Computed values

Q: What does PBE0@PBE give for SiO2 (space group I41/amd)?
A: The calculated band gap is 8.9 eV.
As measured, SiO2 (P3221) has an optical gap of 8.5 eV (the onset of absorption, not the exciton's peak, at 80 K, by optical absorption, on a single crystal).

Task: estimate the HSE06@PBE result for RbNa3Br4 (space group Pm-3m).
Answer: calculated band gap 4.9 eV

Task: estimate the PBEsol result for SnSi3 (space group P-4m2) (remark: doubtful: the gap is so narrow that the bands may be crossed or inverted).
Answer: calculated band gap 0.1 eV

Q: What does PBE0@PBE give for Mg3ZnO4 (space group Pm-3m) ((001) plane strained biaxially by -3%, remaining dimensions unchanged)?
A: The calculated band gap is 5.3 eV.

Q: What does GW (G₀W₀@PBE) give for tetragonal ZnF2?
A: The calculated band gap is 7.1 eV.
Experimentally, ZnF2 (P42/mnm) has a band gap of 7.0 eV.

Task: estimate the LDA result for YC2 (space group P6/mmm).
Answer: calculated band gap 0.0 eV
Measurements on YC2 (CaC2 type (C11a), body-centred tetragonal, I4/mmm) find a band gap of 0 eV (a metal, no gap).

Task: estimate the HSE06 result for marcasite-type FeSe2 (space group Pnnm) (ε_biax = -1.2% in the (100) plane).
Answer: calculated band gap 1.5 eV
As measured, unstrained FeSe2 (Pnnm) has a band gap of 0.9 eV.

Q: What does GW (G₀W₀@PBE) give for MgO (space group Fm-3m) (-3.6% biaxial strain in the (111) plane, other dimensions held)?
A: The calculated band gap is 7.9 eV.
Measurements on unstrained MgO (magnesia, Fm-3m) find a band gap of 7.8 eV.